Simulation summary

According to r2SCAN meta-GGA, CaS$_{2}$Y (space group No. 166) has an energy of the highest-frequency phonon mode of 36 meV.

According to r2SCAN meta-GGA, O$_{2}$SrZn (space group No. 152) has a computed direct gap E$_{g}$^dir of 2.75 eV. As measured, O2SrZn (Pnma) has a band gap of 3.95 eV (nanostructure, optical absorption edge).

At the r2SCAN meta-GGA level, CsCl-type AgLi shows a scattering efficiency of the strongest Raman line of 0 ×10⁻⁹ per cm per sr and a total Raman scattering efficiency S of 0 ×10⁻⁹ per cm per sr.

According to r2SCAN meta-GGA, F$_{6}$LiTa (space group No. 148) has an rms atomic displacement of lithium per Cartesian direction at 0 K of 0.090 Å, an rms atomic displacement of tantalum per Cartesian direction at 0 K of 0.035 Å and an rms atomic displacement of fluorine per Cartesian direction at 0 K of 0.070 Å.

At the r2SCAN meta-GGA level, F$_{4}$Sn (space group No. 88) (calculated at 600 K) shows a κ$_{lat}$ (a axis) of 1.9 W/m-K, a LTC along the b-axis of 1.9 W/m-K and a phonon thermal conductivity parallel to c of 2.9 W/m-K.

At the r2SCAN meta-GGA level, B$_{2}$K$_{3}$O$_{12}$Ta$_{3}$ (space group No. 189) (remark: signs depend on the cell's orientation) shows a piezoelectric coefficient d$_{11}$ of -1.7 pC/N.

According to r2SCAN meta-GGA, LaSi3N5 (space group P212121) has a root-mean-square displacement of nitrogen atoms along a at 298 K of 0.068 Å, a square root of the b-axis mean-square displacement of N at 298 K of 0.070 Å and an rms vibrational amplitude of nitrogen in the c direction at 298 K of 0.073 Å.

At the r2SCAN meta-GGA level, InPO4 (space group I41/amd) (remark: without LO-TO splitting) shows a highest phonon wavenumber at q = 0 (without LO–TO splitting) of 1055 cm^-1.

According to r2SCAN+rVV10, NdSbTe (space group No. 129) (remark: has imaginary modes; may be too low, without LO-TO splitting) has a highest phonon frequency ω$_{max}$ of 147 cm^-1.

According to r2SCAN meta-GGA, CaFSe$_{2}$Y (space group No. 129) (remark: may be too low, without LO-TO splitting) has a highest phonon frequency ω$_{max}$ of 343 cm^-1.

At the r2SCAN+rVV10 level, AlGaMnSe$_{4}$ (space group No. 82) shows a highest phonon frequency ω$_{max}$ of 382 cm^-1, a zone-center wavenumber ν$_{LO}$ of the highest longitudinal mode of 382 cm^-1, an average phonon frequency of 178 cm^-1, a Debye temperature from the mean lattice vibrational frequency of 342 K, a largest gap in the vibrational density of states (VDOS) of 50 cm^-1 and a zero-point energy of 33.1 meV atom⁻¹.

At the r2SCAN+U level, BiFeO$_{6}$Pt (space group No. 163) shows an rms vibrational amplitude of bismuth in the c direction at 298 K of 0.057 Å, a u$_{rms}$ of Bi perpendicular to c at 298 K of 0.059 Å, an rms vibrational amplitude of iron in the c direction at 298 K of 0.076 Å, a u$_{rms}$ of Fe perpendicular to c at 298 K of 0.062 Å, an rms vibrational amplitude of platinum in the c direction at 298 K of 0.057 Å and a u$_{rms}$ of Pt perpendicular to c at 298 K of 0.050 Å.